Computed values

| Formula | Space group | Case | Functional | Remark | Result | experiment |
|---|---|---|---|---|---|---|
| RhCo | R-3m | - | optB86b-vdW | - | density of states N(E) averaged over approximately E_F ± 0.4 eV 1.483 states/eV per atom; maximum site-projected spin moment 1.686 μ_B | - |
| LaAg₅ | P6/mmm, hexagonal | - | MACE-MPA-0 (machine-learned potential) | - | formation enthalpy -0.17 eV atom⁻¹ | - |
| BaGe | Cmcm, orthorhombic | - | PBEsol | - | density ρ 5.459 g/cc; mean nearest-neighbour (NN) spacing 3.012 angstrom; lattice parameter a 5.011 angstrom; b lattice parameter 12.02 angstrom; cell parameter along the c axis 4.242 angstrom; average distance from the Ge site to its 2 nearest neighbors 2.621 angstrom | a = 5.057, b = 11.942, c = 4.299 Å (diffraction, on the paper's own axes) |
| LaCrGe₃ | P6₃/mmc, hexagonal | spin-unpolarized | r2SCAN | doubtful: it includes the strain energy of another functional's geometry | E − E(FM start) 543.1 meV per Cr atom | - |
| NiAl2 | P-3m1 | - | LDA | - | lowest zone-center optical phonon frequency (negative if imaginary) 178.0 cm⁻¹ | - |
| zinc blende ZnSe | F4̄3m, cubic | (001)-plane biaxial strain: -1% | PET-OMat-S (machine-learned potential) | - | energy difference ΔE with respect to the unstrained lattice 1.121 meV/atom; ⟨σ_∥⟩ (tension positive) -0.762 GPa | - |
| SrGeCO | P3m1 | - | MACE-MPA-0 (machine-learned potential) | - | elastic constant C11 127.5 GPa; elastic constant C12 56.54 GPa; elastic constant C13 48.62 GPa; elastic constant C33 73.01 GPa; elastic constant C44 -21.06 GPa | - |
| Ni₂W₃ | Immm, orthorhombic | - | PET-OMat-S (machine-learned potential) | without LO-TO splitting | top zone-centre optical mode 217 cm⁻¹ | - |
| Ge5Si2C | P3m1 | - | MACE-MPA-0 (machine-learned potential) | - | formation enthalpy 0.30 eV atom⁻¹ | - |
| cubic perovskite CsCdF3 | Pm-3m | -2% biaxial strain in the (001) plane | SevenNet-0 (machine-learned potential) | - | lowest zone-center optical phonon frequency (negative if imaginary) 73.78 cm⁻¹ | - |
| Rb₂Ca₂Cl₅Br | Cmmm, orthorhombic | keeping the Cs₂Ca₂Cl₅Br lattice | PBE0@PBE | - | calculated band gap 6.69 eV | - |
| Mo₆RuNi | Pm3̄, cubic | uniaxial [001] strain of -4.5% | SCAN | - | density of states N(E) averaged over approximately E_F ± 0.2 eV 1.094 states/eV per atom | - |
| cubic double perovskite Ba₂CaOsO₆ | - | (111)-plane biaxial strain: +2.25% | PBEsol | doubtful | shortest Os–X distance (X in the first shell) 1.933 angstrom; longest Os bond length in the first coordination shell 1.933 angstrom | - |
| PbLa₂SnO₆ | R3, rhombohedral | - | PBE | without LO-TO splitting | top zone-centre optical mode 522 cm⁻¹ | - |
| CO₂ | P6₂22, hexagonal | - | r2SCAN | - | average electron effective mass 1.22 m0 | - |
| modified-fluorite RuO₂ | - | - | SevenNet-l3i5 (machine-learned potential) | - | Hill-averaged shear modulus G_H 92.71 GPa; Young's modulus E in the Hill approximation 251.6 GPa; elastic constant C11 394.0 GPa; elastic constant C12 241.7 GPa; elastic constant C44 105.8 GPa; Poisson's ratio (Voigt–Reuss–Hill average) 0.357 | C44 = 144 GPa (cubic Pa-3, Brillouin scattering) |
| Ru₅Ni | P6̄m2, hexagonal | - | PBE | - | density of states N(E) averaged over approximately E_F ± 0.2 eV 1.003 states/eV per atom | - |
| ScGaO₃ | R3c, rhombohedral | - | MACE-MPA-0 (machine-learned potential) | - | bulk modulus 169 GPa | - |
| InGa₃Sb₄ | R3m, rhombohedral | at p = 2 GPa | vdW-DF-C09 | - | volume per atom 29.6 Å³/atom | - |
| Gd₂Mo₃Si₄ | P2₁/c, monoclinic | - | PBE+U | - | formation enthalpy -0.61 eV atom⁻¹ | - |
| SnSSe | C2/m | - | PET-OMAD-S+D3(BJ) (machine-learned potential) | - | volume per atom 22.4 Å³/atom | - |
| CoMoSi₂ | P4/mmm, tetragonal | - | PET-OMat-S (machine-learned potential) | - | formation enthalpy -0.28 eV atom⁻¹ | - |
| Li2TaNbO6 | R3 | -0.75% biaxial strain in the (0001) plane | SevenNet-l3i5 (machine-learned potential) | - | energy difference ΔE with respect to the unstrained lattice 1.202 meV/atom; ⟨σ_∥⟩ (tension positive) -2.216 GPa | - |
| Li₆PBi | P6̄m2, hexagonal | (0001)-plane biaxial strain: +1.5% | PET-OMAD-S (machine-learned potential) | - | volume per atom 17.9 Å³/atom | - |
| HfZrO4 | R-3m | at 3 GPa | HSE06@PBE | - | calculated band gap 5.51 eV | - |
| SnSi₂Ge₃ | Cm, monoclinic | Cm ordered phase, 50% dissimilar pairs | r2SCAN | doubtful: it includes the strain energy of another functional's geometry | relative energy taking the Cm atomic ordering with 44% unlike-species pairs as zero -13.65 meV/atom | - |
| 3C-SiC | - | - | r2SCAN | - | energy relative to the R3m phase 0.00 meV/atom | - |
| Zn₄WO₇ | F4̄3m, cubic | - | LDA | doubtful | density ρ 6.117 g/cc; lattice parameter a 8.459 angstrom; average distance from the W site to its 6 nearest neighbors 1.931 angstrom | - |
| Sr₂HfTiO₆ | Pmm2, orthorhombic | - | PBE | - | average electron effective mass 1.51 m0 | - |
| chalcopyrite MgSiAs2 | I-42d | - | r²SCAN+D3(BJ) | - | hole effective mass (harmonic mean over directions) 0.263 m0; Hill-averaged shear modulus G_H 32.34 GPa; Young's modulus E in the Hill approximation 83.85 GPa; elastic constant C11 109.8 GPa; elastic constant C12 48.63 GPa | - |
| CsSnClI₂ | Pmmm, orthorhombic | ε = -1.5% along [010], all other strain components zero | revPBE | - | average electron effective mass 0.80 m0 | - |
| hcp Ni | P63/mmc | - | WC | - | density of states N(E) averaged over approximately E_F ± 0.2 eV 1.991 states/eV per atom; spin polarisation of the electronic states near the Fermi level -82.50 %; maximum site-projected spin moment 0.632 μ_B | Ni (Fm-3m): ordered moment = 0.6 μB (for Ni, reduced to saturation at 0 K) |